First-principles data

SnVAsO6 [P312]
functional: BLYP
remark: not the ground state
calculated band gap: 0.00 eV

Rh3Ir [Pm-3m]
functional: OFR2
electronic density of states near the Fermi level (within about 0.2 eV): 1.240 states/eV per atom
Fermi velocity averaged over the Fermi surface: 5.199 10⁵ m/s

Ca2SnF8 [C2/m]
functional: SevenNet-0 (machine-learned potential)
remark: without LO-TO splitting
highest Γ-point phonon frequency: 577 cm-1

TiTaNbRh [F-43m]
functional: GGA-PBEsol
V/N: 15.8 Å^3/atom

Al4NPAs2 [Amm2]
functional: r²SCAN
remark: without LO-TO splitting
highest Γ-point phonon frequency: 552 cm-1

CdI2-type VI2, +3% uniaxial deformation along [1-100], cell otherwise fixed
functional: rVV10
total magnetic moment per atom: 1.00 μB/atom

YTiInGa [F-43m]
functional: HSE
remark: not the ground state
calculated band gap: 0.00 eV

TiO2 [Pna2_1], +2% uniaxial deformation along [010], cell otherwise fixed
functional: GGA-PBEsol
lowest zone-center optical phonon frequency (negative if imaginary): 56.75 cm-1
average high-frequency dielectric constant: 3.225
polarization-averaged long-wavelength refractive index: 1.796
experimental value: unstrained TiO2 (P42/mnm): electronic permittivity 6.34 (average over crystal directions); unstrained TiO2 (phase not stated): refractive index 2.58

NiAs-type MgTe [P6_3/mmc], (0001) plane strained biaxially by +1%
functional: GW (G₀W₀@r2SCAN)
calculated band gap: 1.83 eV
experimental value: unstrained MgTe (phase not stated): band gap 3.49 eV

Fr2KBiH2F4 [I4/mmm]
functional: GGA-PBEsol
remark: without LO-TO splitting
highest Γ-point phonon frequency: 1231 cm-1

CoPt4Ni [P4/mmm], +2.25% uniaxial strain along [100]
functional: PBEsol+SOC
total magnetic moment per atom: 0.60 μB/atom

CdZn4S3Te2 [R3m], (11-20) plane strained biaxially by -0.75%
functional: HISS
V/N: 23.9 Å^3/atom

AsSeBr [P21/m], on the lattice of AsSeCl
functional: CAM-B3LYP
calculated band gap: 3.76 eV

TiSi4C5 [R3m]
functional: GGA-PBEsol
incompressibility: 208 GPa

TiZr5 [C2/m]
functional: PET-OMat-S (machine-learned potential)
Voigt–Reuss–Hill shear modulus: 18.46 GPa
Hill-averaged Young's modulus: 51.59 GPa
Poisson's ratio (Voigt–Reuss–Hill average): 0.397
longitudinal acoustic velocity (polycrystalline average): 4.131 km/s
polycrystalline transverse sound velocity: 1.707 km/s
θD^el: 205.2 K

CdCN2 [R-3m], +3.6% shear strain between [11-20] and [1-100]
functional: AK13
calculated direct band gap: 4.068 eV